{"formula": "Mg3Al4", "sg": "C2/m", "case": "+1% biaxial strain in the (001) plane", "xc": "LDA", "lattice constant a [Å]": 9.877, "lattice constant b [Å]": 2.974, "lattice constant c [Å]": 8.758, "density [g/cm³]": 2.343, "mean distance to the nearest neighbour [Å]": 2.901, "shortest distance from Al to its first shell of neighbours [Å]": 2.878}
{"formula": "monoclinic Ti3VO8", "sg": "P2/m", "xc": "GGA-PBE", "lattice constant a [Å]": 4.642, "lattice constant b [Å]": 2.935, "lattice constant c [Å]": 9.289, "density [g/cm³]": 4.232, "mean distance to the nearest neighbour [Å]": 1.946, "β of the conventional cell [°]": 90.23}
{"formula": "trigonal RuNbN2", "sg": "P3m1", "case": "at 10 GPa", "xc": "r²SCAN", "lattice constant a [Å]": 3.529, "lattice constant c [Å]": 12.82, "density [g/cm³]": 7.995, "mean distance to the nearest neighbour [Å]": 2.059, "mean distance from the Ru site to its 5 nearest neighbours [Å]": 2.079}
{"formula": "Ti2NbW3Al10", "sg": "P4mm", "xc": "LDA", "lattice constant a [Å]": 3.820, "lattice constant c [Å]": 16.39, "density [g/cm³]": 7.012, "mean distance to the nearest neighbour [Å]": 2.702}
{"formula": "spinel-type Fe2AlO4", "case": "+1.5% biaxial strain in the (111) plane", "experiment": "unstrained Fe2AlO4 (Fd-3m): a = 8.31 Å (powder XRD)", "xc": "GGA-PBEsol", "lattice constant a [Å]": 8.301, "density [g/cm³]": 4.709, "mean distance to the nearest neighbour [Å]": 1.876, "shortest distance from O to its first shell of neighbours [Å]": 1.794, "longest distance from O to its first shell of neighbours [Å]": 1.802, "strain normal to the (111) plane [%]": -1.485}
{"formula": "Ni3Si", "sg": "Pm-3m", "experiment": "a = 3.5 Å (L1_2), density 7.87 g/cm³", "xc": "GGA-PBE", "lattice constant a [Å]": 3.506, "density [g/cm³]": 7.865, "mean distance to the nearest neighbour [Å]": 2.479}
{"formula": "rhombohedral Bi2RuFeO6", "sg": "R3", "xc": "GGA-PBEsol", "lattice constant a [Å]": 5.619, "lattice constant c [Å]": 13.31, "density [g/cm³]": 9.179, "mean distance to the nearest neighbour [Å]": 2.072}
{"formula": "trigonal AgCu2Au", "sg": "P3m1", "xc": "GGA-PBEsol", "lattice constant a [Å]": 2.753, "lattice constant c [Å]": 8.727, "density [g/cm³]": 12.52, "mean distance to the nearest neighbour [Å]": 2.587, "shortest distance from Ag to its first shell of neighbours [Å]": 2.690, "longest distance from Ag to its first shell of neighbours [Å]": 2.941}